Formula & Space group & System & Functional & Remark & Result & observed \\
\hline
monoclinic C$_{13}$H$_{9}$BrN$_{2}$O$_{2}$S & P2$_{1}$/c & - & r2SCAN+D3(BJ)-ATM & - & calculated band gap E$_{g}$ 1.93 eV & - \\
tetragonal AgAlO$_{2}$ & I$\bar{4}$2d & - & DFT-LDA & - & calculated band gap E$_{g}$ 0.64 eV & AgAlO2 (orthorhombic β, Pna21): band gap = 2.95 eV \\
orthorhombic C$_{3}$Si$_{2}$ & Imma & - & HSE06 hybrid DFT & - & calculated band gap E$_{g}$ 0.00 eV & - \\
rock-salt ZrN & - & - & r2SCAN meta-GGA & - & K$_{0}$ 264 GPa & bulk modulus = 248 GPa \\
monoclinic SnSTe & P2/m & - & r2SCAN+rVV10 & - & cell volume per atom 28.0 A^3/atom & - \\
rhombohedral LiYbS$_{2}$ & R$\bar{3}$m & - & HSE06 hybrid DFT & 4f levels left out & calculated band gap E$_{g}$ 2.96 eV & - \\
monoclinic Ti$_{2}$NbMoCo$_{4}$Al$_{4}$ & Cm & - & vdW-DF2 & - & cell volume per atom 14.4 A^3/atom & - \\
orthorhombic CrFCl$_{2}$ & Immm & - & r2SCAN+rVV10 & doubtful & electron band mass 1.21 m_0 & - \\
Nb3TaMo4 & P4/mmm & - & r2SCAN meta-GGA & - & calculated band gap E$_{g}$ 0.00 eV & - \\
cubic Be$_{4}$FeSn & F$\bar{4}$3m & - & LAK & doubtful & electron band mass 0.20 m_0 & - \\
C3H4I2O2 & P21/c & at 1.5 GPa & r2SCAN+D3(BJ) & - & cell volume per atom 14.6 A^3/atom & C3H4I2O2 (P21/c) at ambient pressure: volume = 16.35 Å³/atom (130 K, diffraction) \\
orthorhombic Na$_{2}$HgSnS$_{2}$Te$_{2}$ & Fmm2 & under uniaxial strain of +1.5% in the [001] direction, other dimensions fixed & HSE06 hybrid DFT & - & mean NN distance 2.621 Å; minimum first-shell distance around Na 2.755 Å; longest Na–X distance (X = first-shell neighbor) 2.755 Å & - \\
trigonal Nb$_{3}$CoNi$_{2}$Si$_{3}$ & P3m1 & - & DFT (PBEsol) & - & cell volume per atom 14.8 A^3/atom & - \\
triclinic PbSnGePAs & P1 & - & r2SCAN meta-GGA & - & ρ 6.250 g/cm3; mean NN distance 2.575 Å; a-axis length 3.888 Å; lattice parameter b 5.163 Å; c-axis length 7.397 Å; average distance from the Pb site to its 4 nearest neighbors 3.068 Å & - \\
monoclinic Cd$_{6}$S$_{2}$SeTe$_{3}$ & Cm & biaxial ε$_{∥}$ = +1%, (001) plane & MS2 & - & electron band mass 0.09 m_0 & - \\
rhombohedral Cd$_{3}$Zn$_{2}$STe$_{4}$ & R3m & - & r2SCAN meta-GGA & - & electron band mass 0.13 m_0 & - \\
TiNiSi-type MnCoSi & - & ε_[010] = -2%, uniaxial & DFT (PBEsol) & - & calculated band gap E$_{g}$ 0.00 eV & - \\
rhombohedral ReB$_{3}$ & R$\bar{3}$m & biaxial ε$_{∥}$ = -3%, (0001) plane & r2SCAN meta-GGA & - & cell volume per atom 8.8 A^3/atom & - \\
CaF6Si & #148 & - & RPA@r2SCAN & - & ΔH$_{f}$ -3.71 eV per atom & CaF6Si (tetragonal): formation enthalpy = -2824 kJ/mol (298.15 K) \\
monoclinic Mo$_{3}$S$_{3}$Se$_{2}$Te & Cm & - & HSE06+D3(BJ) & - & calculated direct band gap 1.826 eV & - \\
Cd4OTe3 & P3m1 & - & HSE06 hybrid DFT & - & cell volume per atom 30.4 A^3/atom & - \\
rhombohedral MnAlBSnO$_{6}$ & R3 & - & HSE06 hybrid DFT & - & orientationally averaged effective hole mass (harmonic average) 2.567 m_0; maximum atom-resolved spin moment 4.552 μ_B & - \\
La4As2SbBi & P2/m & - & r2SCAN meta-GGA & - & cell volume per atom 32.8 A^3/atom & - \\
orthorhombic MgPb$_{2}$SeTe$_{2}$ & Immm & - & DFT (PBEsol) & - & electron band mass 0.24 m_0 & - \\